Simulation summary

Formula	Space group	Case	observed	Method	Remark	Result
MnZnS₂	P4̄m2	-	-	r²SCAN	-	mean electron effective mass 0.28 electron masses
LiGaSn₂O₆	R3	-	-	PBEsol	-	elastic constant C13 80.60 GPa; elastic constant C33 232.0 GPa; elastic constant C44 80.53 GPa; Poisson's ratio (Hill average) 0.260; longitudinal speed of sound in a polycrystal 6.392 km/s; transverse speed of sound in a polycrystal 3.642 km/s
Sc₃In₃GaN₇	R3m	-0.5% isotropic strain within the (0001) plane	-	r²SCAN	without LO-TO splitting	highest zone-center phonon frequency 664 cm⁻¹
Be₂Al₂Si₂P₅N	P1	-1.2% uniaxial strain parallel to [100]	-	SevenNet-l3i5 (machine-learned potential)	-	volume 15.9 Å³ per atom
RhSn₂	I4/mcm	-	volume 19.25 Å³/atom (diffraction)	r2SCAN+D3(BJ)	-	volume 19.4 Å³ per atom
Co₃Al₂B₂	Cmmm	-	-	PBEsol+DMFT	-	largest lasting moment of a d shell in the paramagnet 0.210 μB; largest instantaneous moment of a d shell 1.381 μB; mass enhancement of the quasiparticles 1.357
Mg₂Cd₄TeSSe₄	C2/m	-2.25% isotropic strain within the (001) plane	-	N12	-	calculated band gap 0.00 eV
Sr3La4O9	R32	-	-	r2SCAN0	-	calculated smallest direct gap 5.526 eV
Cu₂Al₇	P3̄1m	-	-	MS-B86bl	-	volume 15.2 Å³ per atom
FeNiAl₂	P4/mmm	-	-	PBEsol	-	lowest optical phonon at the zone centre (negative if imaginary) 199.5 cm⁻¹
In₃YSb₂Se₆	Cm	-	-	revTPSS	-	calculated smallest direct gap 1.061 eV
Ruddlesden-Popper Ba2ZrO4	I4/mmm	at 6 GPa	-	HSE06	-	calculated smallest direct gap 4.821 eV